First-principles data

wurtzite zinc telluride | HSE06@PBE | calculated direct gap E_g,dir 2.226 eV; vs lab value: ZnTe (P63mc): band gap 2.3 eV (nanostructure, micro-photoluminescence of single nanowires at room temperature)
MgHf2O5 (#63) | HSE06@PBE | calculated direct gap E_g,dir 6.538 eV
PbSO3 (P21/m), (010) surface, 10.6 Å film | HSE06@PBE | calculated direct gap E_g,dir 4.234 eV
cadmium dichloride (#166) | HSE06@PBE | calculated direct gap E_g,dir 4.986 eV; vs lab value: band gap 6.4 eV (single crystal, near-normal-incidence reflectance)
(010)-oriented SnSiO4 surface (#65), slab thickness = 9.7 Å | HSE06 | calculated direct gap E_g,dir 3.015 eV
BaPbSn2F8 (#12), atomically thin sheet, 1-layer | HSE06@PBE | calculated direct gap E_g,dir 5.612 eV
Sb4SeSTe4 (Pm), sheet, 2 layers | optB88-vdW | calculated direct gap E_g,dir 0.479 eV
(010)-oriented SiGe surface (#40), hydrogen-terminated film, 16.6 Å thick | PBE0@PBE | calculated direct gap E_g,dir 2.048 eV
ZnSiN2 (P3m1), (11-20) surface, 7.7 Å film | HSE06@PBE | calculated direct gap E_g,dir 2.425 eV
(110)-oriented zinc monoxide surface (#216), slab thickness = 8.0 Å | PBE0@PBE | calculated direct gap E_g,dir 3.632 eV; vs lab value: bulk ZnO (zinc blende, F-43m): band gap 3.27 eV
α-molybdenum(IV) telluride, atomically thin sheet, 2-layer-thick film | PBE | calculated direct gap E_g,dir 1.072 eV; vs lab value: bulk MoTe2 (P63/mmc): smallest direct gap 1.06 eV (spectroscopic ellipsometry)
HfTiN2Cl2 (#11), atomically thin sheet, 1-layer | HSE06 | calculated direct gap E_g,dir 2.199 eV
K2PdO2 (#71) | LDA | calculated direct gap E_g,dir 1.395 eV
m-gallium monotelluride | HSE06@PBE | calculated direct gap E_g,dir 1.322 eV; vs lab value: band gap 1.66 eV (layered, 300 K)
bismuth selenide iodide (#62) | PBE | calculated direct gap E_g,dir 1.601 eV; vs lab value: BiSeI (Pnma): smallest direct gap 1.39 eV (film, room-temperature photoluminescence peak)
(110)-oriented rock-salt strontium monoselenide surface (#225), slab thickness = 11.0 Å | LAK | calculated direct gap E_g,dir 2.121 eV; vs lab value: bulk SrSe (NaCl type, Fm-3m): smallest direct gap 4.47 eV (single crystal, 2 K, direct gap at X point)
SnGeSe2 (P21/m), sheet, 2 layers | rev-vdW-DF2 | calculated direct gap E_g,dir 1.147 eV
GeZrO4 (Cmmm), (100) surface, 13.2 Å film | PBE | calculated direct gap E_g,dir 1.060 eV
(110)-oriented B1 lanthanum monoantimonide surface, slab thickness = 4.6 Å | r2SCAN | calculated direct gap E_g,dir 1.071 eV
(11-20)-oriented Cd4HgTe5 surface (#160), slab thickness = 4.6 Å | PBEsol | calculated direct gap E_g,dir 1.807 eV; vs lab value: bulk Cd4HgTe5 (alloy, F-43m): band gap 1.05 eV (300 K, optical transmission)
Hf2S3Se (#8), atomically thin sheet, 2-layer-thick film | HSE06 | calculated direct gap E_g,dir 1.570 eV
dibismuth tritelluride (#166), atomically thin sheet, 1-layer | HSE06@PBE | calculated direct gap E_g,dir 1.837 eV; vs lab value: bulk Bi2Te3 (R-3m): smallest direct gap 0.18 eV
Al4P3As (Cm), (010) surface, 7.8 Å film | PBE+D3(BJ) | calculated direct gap E_g,dir 1.519 eV
(11-20)-oriented CaAgAs surface (#194), slab thickness = 11.1 Å | TPSS (remark: doubtful: the gap is so narrow that the bands may be crossed or inverted) | calculated direct gap E_g,dir 0.019 eV